- Nb2HfPb3O9 (space group #65): MACE-MPA-0 (machine-learned potential) lowest optical phonon at the zone centre (negative if imaginary) -60.09 cm⁻¹
- SnTiBa2O6 (space group #25): PBE longest distance from Sn to its first shell of neighbours 2.116 Å
- body-centered cubic wolfram: PBE volume 16.1 Å³ per atom [observed: volume 15.85 Å³/atom (diffraction)]
- GeSe, sheet, -1.5% biaxial strain in its plane: LDA electron affinity 3.65 eV
- Mo3P (space group I-42m): r²SCAN+D3(BJ)-ATM density of states within about 0.4 eV of the Fermi level 0.647 states/eV per atom
- hexagonal indium mononitride, -2.25% isotropic strain within the (11-20) plane: PBEsol strain normal to the (11-20) plane 2.219 %
- 4H-carborundum, uniaxially strained by +2.4% along [1-100]: r2SCAN volume 10.5 Å³ per atom [observed: unstrained SiC (27-layer polytype, R3m): volume 10.34 Å³/atom (diffraction)]
- NiPt3Si4 (space group #6), +2% (010) biaxial strain, out-of-plane dimension fixed: PBE mean distance to the nearest neighbour 2.412 Å, shortest distance from Pt to its first shell of neighbours 2.382 Å, longest distance from Pt to its first shell of neighbours 2.991 Å
- SnZrS4, isolated sheet, in-plane uniaxial ε = -1%, ⊥ shortest lattice translation: PBE (remark: without LO-TO splitting) highest zone-center phonon frequency 339 cm⁻¹
- YbMn2SbBi (space group P3m1), +1.6% uniaxial strain along [0001]: MACE-MPA-0 (machine-learned potential) energy relative to the unstrained cell 0.819 meV/atom, uniaxial stress, positive in tension 0.625 GPa
- rock-salt AgBr (space group Fm-3m), +1% biaxial strain in the (111) plane: AM05 lowest optical phonon at the zone centre (negative if imaginary) 79.54 cm⁻¹
- alpha-cobaltous sulfate, +1.2% isotropic strain within the (100) plane: PBE net magnetic moment 0.50 μB per atom